## Ba$_{3}$Re$_{2}$NiO$_{9}$ (space group P6$_{3}$/mmc, hexagonal)
PBE+U results
maximum atom-resolved spin moment: 1.820 μB

## Ba$_{3}$ScNiO$_{6}$ (space group R$\bar{3}$c, rhombohedral)
r2SCAN results
maximum atom-resolved spin moment: 1.040 μB

## RbCuMnS2 (space group I-4m2), -4.5% biaxial strain in the (001) plane, other dimensions held
mBJ results
maximum atom-resolved spin moment: 4.230 μB

## O3-type NaCrS$_{2}$, biaxially strained by -3% in the (0001) plane, cell otherwise fixed
PBE results
maximum atom-resolved spin moment: 2.680 μB
observed: unstrained NaCrS2 (R-3m): ordered moment 2.48 μB (for Cr, powder neutron diffraction)

## V$_{4}$Ir$_{7}$Si$_{6}$ (space group Im$\bar{3}$m, cubic)
PBE results
maximum atom-resolved spin moment: 1.370 μB

## BaSrRuTiO$_{6}$ (space group P4/nmm, tetragonal)
HSE06 results
maximum atom-resolved spin moment: 1.128 μB

## SrFe$_{2}$HfO$_{6}$ (space group R3, rhombohedral), biaxially strained by +2% in the (0001) plane
mBJ results
maximum atom-resolved spin moment: 4.035 μB

## Na$_{5}$CoSO$_{2}$ (space group P4/mmm, tetragonal), biaxially strained by -0.5% in the (001) plane
PBE+U results
maximum atom-resolved spin moment: 1.925 μB

## Cd2MnOF4 (space group Cmcm)
r2SCAN results
maximum atom-resolved spin moment: 4.610 μB

## Hf$_{2}$TaTiO$_{8}$ (space group Pmm2, orthorhombic)
HSE06 results
maximum atom-resolved spin moment: 0.668 μB

## monoclinic CuF$_{2}$
SCAN results
remark: not the ground state
maximum atom-resolved spin moment: 0.814 μB
observed: ordered moment 0.75 μB (for Cu, at 1.9 K, by neutron diffraction, on a powder)

## TiMnO$_{3}$-I
PBEsol results
remark: not the ground state
maximum atom-resolved spin moment: 4.297 μB
observed: ordered moment 4.6 μB (for Mn, neutron diffraction)

## filled skutterudite GdFe$_{4}$P$_{12}$
PBE+U results
maximum atom-resolved spin moment: 6.880 μB

## ordered CuSn$_{0.5}$Ge$_{0.5}$O$_{3}$ (space group R3, rhombohedral)
PBEsol results
maximum atom-resolved spin moment: 0.653 μB

## Ni2In (space group P63/mmc), on the lattice of Cu2In
PBE results
maximum atom-resolved spin moment: 0.000 μB

## V$_{2}$AlO$_{5}$ (space group Cmcm, orthorhombic)
r2SCAN results
maximum atom-resolved spin moment: 1.490 μB